Calculated properties

formula; symmetry; case; functional; remark; highest phonon wavenumber at q = 0 (without LO–TO splitting) [cm^-1]; experiment
anatase titania; -; -0.75% uniaxial strain parallel to [001]; GFN1-xTB (tight binding); without LO-TO splitting; 534; unstrained TiO2 (anatase, I41/amd): highest zone-centre phonon = 639 cm⁻¹ (powder, Raman)
A7 antimony; -; -1.5% equibiaxial strain in (0001), other strain components zero; DFT-PBEsol; without LO-TO splitting; 136; unstrained Sb (R-3m): highest zone-centre phonon = 150.8 cm⁻¹ (single crystal, 290 K, femtosecond pump-probe reflectivity)
δ-titanium dihydride; -; -; rev-vdW-DF2; without LO-TO splitting; 1325; -
alpha-cesium chloride; No. 221; (110) biaxial strain, ε = -0.75%; DFT-PBE; without LO-TO splitting; 82; CsCl (Pm-3m): highest zone-centre phonon = 101 cm⁻¹ (film, far-infrared transmission)
3R-MoSSe; R3m; -; PBE+D3(BJ); without LO-TO splitting; 437; MoSSe (Janus 2H-type monolayer, P3m1): highest zone-centre phonon = 441 cm⁻¹ (monolayer, 298 K, Raman)
GaVC2; No. 160; with the lattice vectors of AlVC2; DFT-PBE; without LO-TO splitting; 795; -
ZnHgI4; No. 115; +2.4% equibiaxial strain in (001), other strain components zero; PET-OMat-S+D3(BJ) (machine-learned potential); without LO-TO splitting; 187; -
tetragonal SrHfO3; I4/mcm; -; vdW-DF; without LO-TO splitting; 786; -
Ga2AlN3; No. 156; +3% equibiaxial strain in (0001), other strain components zero; PET-MAD-S 1.6 (machine-learned potential); without LO-TO splitting; 732; -
titanium diselenide; -; 2D form; DFT-PBEsol; without LO-TO splitting; 309; -
ZnSiN2; R3m; -; DFT-PBE; without LO-TO splitting; 985; -
MoSi2-type Au2Al; No. 139; -1% uniaxial strain parallel to [001]; EAM (force field); without LO-TO splitting; 229; -
lanthanum yttrium oxide; No. 156; -1.2% uniaxial strain parallel to [1-100]; DFT-PBE; without LO-TO splitting; 479; -
Cs2CdHgCl6; No. 225; -; PET-MAD-S 1.6 (machine-learned potential); without LO-TO splitting; 279; -
GeSi3; R3m; -2.4% biaxial strain in the (0001) plane; MACE-MPA-0 (machine-learned potential); without LO-TO splitting; 430; Si0.75Ge0.25 (diamond-type random alloy, Fd-3m): highest zone-centre phonon = 502 cm⁻¹ (film, 300 K, Raman scattering)
LaIrSi3; No. 107; (110) biaxial strain, ε = -0.75%; MACE-MPA-0 (machine-learned potential); without LO-TO splitting; 373; -
TiHfCN; No. 123; (001) biaxial strain, ε = +1%; DFT-PBE; without LO-TO splitting; 581; -
MoNi2Al; No. 225; -; DFT-r2SCAN; without LO-TO splitting; 312; -
WMoSe2Te2; No. 187; -; optB88-vdW; without LO-TO splitting; 280; -
CdHgSTe; No. 156; (0001) biaxial strain, ε = -1.5%; vdW-DF-C09; without LO-TO splitting; 270; -
MgZnGe2O6; No. 146; -; DFT-r2SCAN; without LO-TO splitting; 710; -
scandium(III) oxide; No. 164; -; DFT-PBEsol; without LO-TO splitting; 559; Sc2O3 (Ia-3): highest zone-centre phonon = 669 cm⁻¹ (powder, Raman)
MgZnSe2; No. 160; -; DFT-PBEsol; without LO-TO splitting; 294; -
Pt2CoPdSi8; No. 166; -; MACE-MPA-0 (machine-learned potential); without LO-TO splitting; 354; -